DFT results

HSE06@PBE run on AlH3 [R-3c], (11-20) surface, 11.2 Å film (remark: doubtful: the step to a band edge, which was taken from another method's bands, may not hold here) finished: calculated bandgap energy = 2.78 eV [experimental value: bulk AlH3 (R-3c): optical gap 3.72 eV (powder, UV-vis diffuse reflectance absorption edge)]
r²SCAN+rVV10 run on GeSb2Te4 [R3m], sheet, 2 layers (remark: doubtful: the gap is so narrow that the bands may be crossed or inverted) finished: calculated bandgap energy = 0.06 eV
r²SCAN+rVV10 run on ordered W0.5Mo0.5S2 [Cm] finished: calculated bandgap energy = 1.05 eV [experimental value: W0.5Mo0.5S2 (alloy, P63/mmc): band gap 1.4 eV (photoluminescence at ambient conditions)]
r²SCANh+D4 run on silver(III) oxide (Ag2O3) [Fdd2], (010) surface, 12.9 Å thick film (remark: doubtful: the step to a band edge, which was taken from another method's bands, may not hold here) finished: calculated bandgap energy = 1.07 eV
GGA-PBE run on LuSc2N3 (010) [Immm], 6.9 Å thick film (remark: doubtful: the gap is so narrow that the bands may be crossed or inverted) finished: calculated bandgap energy = 0.12 eV
HSE run on Ge2BiSbTe5 [Cm], (010) surface, 9.1 Å film finished: calculated bandgap energy = 0.52 eV
r²SCAN+D3(BJ) run on Sn3Se2S2O2, two-dimensional structure finished: calculated bandgap energy = 2.00 eV
PBE+D3(BJ) run on cubic zinc sulfide (110), 9.5 Å thick film finished: calculated bandgap energy = 2.42 eV [experimental value: bulk ZnS (β, F-43m): band gap 3.54 eV (300 K)]
SCAN run on ordered Sn0.5Ge0.5Se [Pmc2_1] finished: calculated bandgap energy = 0.84 eV
vdW-DF2 run on hexagonal lanthanum oxide (0001), 12.1 Å thick film finished: calculated bandgap energy = 3.88 eV [experimental value: bulk La2O3 (P-3m1): band gap 6.0 eV]
PBEsol+SOC run on NiCu2, slab model of the (010) surface, approx. thickness 7 Å, Au instead of the outermost Cu finished: calculated bandgap energy = 0.00 eV
HSE06@PBE run on Ba3Sr2CdO6 [Pmmm] finished: calculated bandgap energy = 2.25 eV